r2SCAN predicts that a neutral vacancy on the Ti sublattice (site 2 of 2) in ZrTi3Si8 (Amm2, no. 38) (supercell of 36 atoms) has a DOS within ~0.4 eV of EF of 0.244 states/eV per atom. LDA predicts that a neutral vacancy on the Ge sublattice in Pt6Ge2Si (P31m, no. 157) (supercell of 27 atoms) has a DOS within ~0.4 eV of EF of 0.386 states/eV per atom. PBEsol predicts that an Al dopant on a Ga site in LaPt3Ga2 (P6/mmm, no. 191) (with 8.33% aluminum) (remark: doubtful) has a DOS within ~0.4 eV of EF of 0.393 states/eV per atom. PBE predicts that V substituting for W (next to 1 Ge and 9 Si) in W3GeSi5 (Fmm2) (1 in 9) (remark: doubtful) has a DOS within ~0.4 eV of EF of 0.189 states/eV per atom. PBE predicts that L12 AlCu3 (Pm-3m) (remark: doubtful) has a DOS within ~0.4 eV of EF of 0.304 states/eV per atom. PBE gives a C dopant on a N site (next to 6 Ti) in HfTi3N4 (P4/mmm, no. 123) (with 12.5% carbon) a DOS within ~0.4 eV of EF of 0.383 states/eV per atom. PBE predicts that rock-salt InN (remark: doubtful) has a DOS within ~0.4 eV of EF of 0.038 states/eV per atom. PBE predicts that NbC (P-6m2, no. 187) has a DOS within ~0.4 eV of EF of 0.743 states/eV per atom. revPBE predicts that a Bi dopant on a Nb site (site 1 of 3) in TaNb5N6 (R32, no. 155) (with 20% bismuth) has a DOS within ~0.4 eV of EF of 0.327 states/eV per atom. PBEsol+D3(BJ) gives Sr substituting for K in KBi2 (I41/amd) (under +3.6% of biaxial strain in the (001) plane, 25% Sr) (remark: doubtful) a DOS within ~0.4 eV of EF of 0.405 states/eV per atom. revTPSS predicts that cubic ScN has a DOS within ~0.4 eV of EF of 0.035 states/eV per atom. TPSS gives HfZrCN (R3m, no. 160) a DOS within ~0.4 eV of EF of 0.235 states/eV per atom. PBEsol gives a neutral Au-on-Li antisite defect (next to 3 As, 4 Au, 3 Ga and 4 Li) in Li4Au2GaAs (R3m, no. 160) (supercell of 32 atoms) a DOS within ~0.4 eV of EF of 0.237 states/eV per atom. optB88-vdW predicts that In substituting for Au (site 1 of 2) in Au3Cu (P4/mmm) (under +1.5% of biaxial strain in the (001) plane, 1 in 24) has a DOS within ~0.4 eV of EF of 0.299 states/eV per atom. PBE predicts that a neutral Mn vacancy in MnFeNi (I4mm) (54-atom cell) has a DOS within ~0.4 eV of EF of 1.131 states/eV per atom, a spin polarisation near the Fermi level of 2.26 % and a maximum local spin moment of 2.878 μ_B. PBEsol predicts that CuAlSnO4 (Imma, no. 74) has a DOS within ~0.4 eV of EF of 0.270 states/eV per atom, a spin polarisation near the Fermi level of -40.02 % and a maximum local spin moment of 0.252 μ_B. PBE predicts that a neutral Si-on-Ge antisite defect in Pt3NiGeSi3 (Pm, no. 6) (supercell of 32 atoms) has a DOS within ~0.4 eV of EF of 0.296 states/eV per atom. PBEsol gives TiTaNbC3 (P3m1, no. 156) a DOS within ~0.4 eV of EF of 0.325 states/eV per atom. r2SCAN gives LaMn2Ge2 (I4/mmm) a DOS within ~0.4 eV of EF of 0.746 states/eV per atom, a spin polarisation near the Fermi level of -10.83 % and a maximum local spin moment of 3.206 μ_B. Measurements on it find an ordered moment of 3 μB (for Mn, 2 K, neutron diffraction). PBE gives monoclinic CoSb2 (P21/c, no. 14) a DOS within ~0.4 eV of EF of 0.264 states/eV per atom. PBE predicts that beta′-Ni2TiAl has a DOS within ~0.4 eV of EF of 0.768 states/eV per atom. AM05 predicts that Fe3NiSb7As (Pm, no. 6) has a DOS within ~0.4 eV of EF of 0.513 states/eV per atom, a spin polarisation near the Fermi level of -21.67 % and a maximum local spin moment of 0.865 μ_B. PBEsol predicts that a Hg dopant on an Au site in AuCuSn2 (P-3m1, no. 164) (with 16.7% mercury) (remark: doubtful: differences from other cells or methods may come from unequal k-meshes, smearings or other settings) has a DOS within ~0.4 eV of EF of 0.354 states/eV per atom. PBE+D3(BJ) gives a P dopant on a S site (next to 3 Mo) in TiMoS4 (P-6m2, no. 187) (1 out of 16) a DOS within ~0.4 eV of EF of 0.369 states/eV per atom. PBE+D3(BJ) predicts that a neutral vacancy on the Pt sublattice (site 4 of 5) in Pt5S4Se6 (P1, no. 1) (supercell of 30 atoms) has a DOS within ~0.4 eV of EF of 0.329 states/eV per atom. LDA predicts that a neutral N vacancy (next to 3 Hf and 3 Ti) in HfZrTiN3 (P3m1) (24-atom cell) has a DOS within ~0.4 eV of EF of 0.385 states/eV per atom. PBEsol predicts that a neutral vacancy on the Sr sublattice in SrZrAs2 (R-3m, no. 166) (supercell of 28 atoms) has a DOS within ~0.4 eV of EF of 0.287 states/eV per atom. PBE predicts that a neutral vacancy on the Si sublattice (next to 4 Ni) in CoNi3Si8 (Cmmm, no. 65) (supercell of 24 atoms) has a DOS within ~0.4 eV of EF of 0.276 states/eV per atom. PBEsol predicts that a neutral vacancy on the N sublattice in HfMoN2 (P-6m2, no. 187) (supercell of 36 atoms) has a DOS within ~0.4 eV of EF of 0.469 states/eV per atom. r2SCAN+rVV10 predicts that Al substituting for Ir in IrO2 (P42/mnm) (1 in 8) has a DOS within ~0.4 eV of EF of 0.455 states/eV per atom. SCAN predicts that La2Pd3IrGe4 (P4mm, no. 99) has a DOS within ~0.4 eV of EF of 0.538 states/eV per atom. RPBE predicts that LiMnAs (P4/nmm, no. 129) (remark: not the ground state) has a DOS within ~0.4 eV of EF of 0.637 states/eV per atom, a spin polarisation near the Fermi level of -24.77 % and a maximum local spin moment of 1.918 μ_B. Experiment gives LiMnAs (tetragonal, antiferromagnetic, P4/nmm) an ordered moment of 3.72 μB (for Mn, 1.6 K, neutron powder diffraction).